First-principles data

With HSE06, we obtain for tetragonal InAlP2 [P-4m2, no. 115] (uniaxial strain ε = -0.8% along [110]) a calculated energy band gap of 2.21 eV. Experiment gives Al0.5In0.5P (alloy, F-43m) a smallest direct gap of 2.69 eV (film, 5 K).

Calculations on trigonal LiMg2Ag3 [P-3m1, no. 164] with PBEsol yield a calculated energy band gap of 0.00 eV.

Calculations on alpha-CuGaO2 with HSEsol yield a calculated energy band gap of 2.40 eV. When it is measured, the band gap is 2.55 eV (powder, optical absorption).

With optB86b-vdW, we obtain for zinc blende SiGe (at 1.5 GPa) a calculated energy band gap of 0.57 eV. Experiment gives Si0.5Ge0.5 (alloy, amorphous) an optical gap of 1.45 eV (film, hydrogenated a-Si,Ge:H, about 50 at.% Ge, glow discharge, Tauc plot).

With r2SCAN, we obtain for CaF2-type NiSi2 (uniaxial strain ε = -0.75% along [001]) a calculated energy band gap of 0.00 eV.

Calculations on CsCl-type RbI [Pm-3m] with GW (G₀W₀@PBE) yield a calculated energy band gap of 5.29 eV. In the lab, RbI (rocksalt, Fm-3m) shows a band gap of 6.1 eV.

With WC, we obtain for hexagonal ZrC2 [P6/mmm, no. 191] (constrained to the ZrB2 lattice) a calculated energy band gap of 0.00 eV.

With HSEsol, we obtain for wurtzite CdSe a calculated energy band gap of 1.42 eV. Measurements on CdSe (P63mc) find a band gap of 1.73 eV (wurtzite, at Γ).

With PBE0, we obtain for hexagonal BN [P-6m2, no. 187] (at 1.5 GPa) a calculated energy band gap of 6.42 eV. Experiment gives BN (P-6m2) at ambient pressure an optical gap of 6.04 eV (deep-UV cryogenic micro-photoluminescence of the exciton).

Calculations on Hf2ZrC3 [P-3m1] with PBE yield a calculated energy band gap of 0.00 eV.

Calculations on tetragonal GaAl2P3 [I-4m2, no. 119] (uniaxial strain ε = +1.6% along [001]) with PBE0@PBE (remark: doubtful: the k-mesh, or the interpolation on it, may be too coarse) yield a calculated energy band gap of 2.84 eV.

Calculations on CuAu-ordered GaAlN2 [P-4m2] (+0.8% biaxial strain in the (001) plane) with LDA yield a calculated energy band gap of 3.00 eV.